{"compound": "KI (potassium iodide)", "space_group": "Fm-3m, no. 225", "measured": "KI (Fm-3m): highest zone-centre phonon 101 cm⁻¹ (film, far-infrared transmission)", "method": "HSE06+D3", "remark": "without LO-TO splitting", "highest zone-center phonon [cm⁻¹]": 115}
{"compound": "ZB indium monophosphide", "measured": "highest zone-centre phonon 306.9 cm⁻¹ (zinc blende (B3), confocal micro-Raman)", "method": "PET-MAD, harmonic, on a structure that the potential relaxed and DFT didn't", "remark": "without LO-TO splitting", "highest zone-center phonon [cm⁻¹]": 292}
{"compound": "rock-salt silver monofluoride", "measured": "zone-centre TO phonon 5.1 THz, or 170 cm⁻¹ (NaCl structure)", "method": "PET-OMat, harmonic, on a structure that the potential relaxed and DFT didn't", "remark": "without LO-TO splitting", "highest zone-center phonon [cm⁻¹]": 165}
{"compound": "rutile MnF2", "space_group": "P42/mnm", "measured": "highest zone-centre phonon 476 cm⁻¹ (polarized Raman scattering at room temperature)", "method": "r²SCANh", "remark": "without LO-TO splitting", "highest zone-center phonon [cm⁻¹]": 484}
{"compound": "NaNO2 (sodium nitrite)", "space_group": "Imm2, no. 44", "measured": "highest zone-centre phonon 1327 cm⁻¹ (powder, Raman)", "method": "BLYP", "remark": "without LO-TO splitting", "highest zone-center phonon [cm⁻¹]": 1282}
{"compound": "alpha-antimony tritelluride", "measured": "highest zone-centre phonon 165 cm⁻¹ (rhombohedral, Raman spectroscopy)", "method": "PBEsol, harmonic, on the crystal relaxed again in that", "remark": "without LO-TO splitting", "highest zone-center phonon [cm⁻¹]": 166}
{"compound": "wulfenite (lead molybdenum oxide)", "measured": "highest zone-centre phonon 866 cm⁻¹ (powder, Raman)", "method": "rev-vdW-DF2", "remark": "without LO-TO splitting", "highest zone-center phonon [cm⁻¹]": 855}
{"compound": "YAG (yttrium aluminium garnet)", "measured": "highest zone-centre phonon 857 cm⁻¹ (garnet, powder, 300 K, Raman spectroscopy)", "method": "BLYP", "remark": "without LO-TO splitting", "highest zone-center phonon [cm⁻¹]": 820}
{"compound": "3C-SiC", "space_group": "F-43m", "measured": "highest zone-centre phonon 797.5 cm⁻¹ (3C (zinc blende), 292 K, FTIR reflectance)", "method": "PET-MAD, harmonic, on a structure that the potential relaxed and DFT didn't", "remark": "without LO-TO splitting", "highest zone-center phonon [cm⁻¹]": 755}
{"compound": "rock-salt LiBr", "space_group": "Fm-3m", "measured": "LiBr (Fm-3m): highest zone-centre phonon 170 cm⁻¹ (film, far-infrared transmission)", "method": "r2SCAN meta-GGA", "remark": "without LO-TO splitting", "highest zone-center phonon [cm⁻¹]": 158}
{"compound": "Sn4As3", "space_group": "R-3m, no. 166", "measured": "Sn4As3 (R3m): highest zone-centre phonon 178 cm⁻¹ (single crystal, polarized Raman)", "method": "r²SCAN+rVV10, harmonic", "remark": "without LO-TO splitting", "highest zone-center phonon [cm⁻¹]": 172}
{"compound": "ZnTe", "space_group": "F-43m", "measured": "highest zone-centre phonon 177 cm⁻¹ (zinc blende, single crystal, 300 K, off-resonance Raman)", "method": "BLYP", "remark": "without LO-TO splitting", "highest zone-center phonon [cm⁻¹]": 152}